First-principles data

At the HSE06@PBE level, a sheet of NbS2Br2 [P-1] (1 layer) shows a computed band gap of 2.57 eV.
Experimentally, CdI2 (P63mc) has a smallest direct gap of 3.8 eV (at an unstated temperature, by optical reflectivity, on a single crystal). According to PBE+D3(BJ), a two-dimensional structure of 2H-cadmium iodide (4L) has a computed smallest direct gap of 2.494 eV.
According to GFN1-xTB (tight binding), GaAl$_5$As$_5$P [Pmm2] has a volume of 21.9 Å³/atom.
According to rev-vdW-DF2, BST50 [Amm2] (remark: doubtful: it includes the strain energy of another functional's geometry) has a formation energy of -3.36 eV/atom.
At the PBE level, a thin (10$\bar{1}$0)-oriented layer of titanium (around 13 angstroms thick, outermost titanium swapped out for tantalum) shows a density of states within about 0.2 eV of the Fermi level of 1.417 states/eV per atom.
At the MACE-MPA-0 (machine-learned potential) level, the (001) surface of KFeCl3 [Pnma] (21.3 Å film) shows a surface energy of 0.23 J/m2.
At the LDA level, a neutral Mg-on-Ge antisite in Mg2TiGeO6 [R3] (40-atom cell, from the pure elements) (remark: doubtful: it includes the strain energy of another functional's geometry) shows a formation energy of 2.53 eV.
As measured, Cu (Fm-3m) has a mean surface energy of 1.67 J/m² (near melting point). At the PBE level, the (0001) surface of hcp Cu [P63/mmc] (8.3 Å film) (remark: doubtful: it includes the strain energy of another functional's geometry) shows a surface energy of 1.26 J/m2.
According to HSEsol, Hf3SnO8 [I-42m] (remark: doubtful: it includes the strain energy of another functional's geometry) has an energy of mixing from HfO2 and SnO2 in the P42/nmc structure of -13.13 meV/atom.
At the PBE level, Ga on the Si site (site 1 of 2) in HfTiSi$_2$C$_4$ [P3m1] (1 of 8 replaced) shows a substitution energy of 1.95 eV.
In experiments on ZrO2 (P42/nmc), the volume is 11.16 Å³/atom (diffraction). At the rigid-ion Morse (force field) level, ZrO2 [P42/nmc] (remark: doubtful) shows a volume of 11.0 Å³/atom.
According to TPSS, a neutral O vacancy (site 3 of 3) in WIr3O8 [Immm] (24-atom cell) has a density of states within about 0.4 eV of the Fermi level of 0.476 states/eV per atom.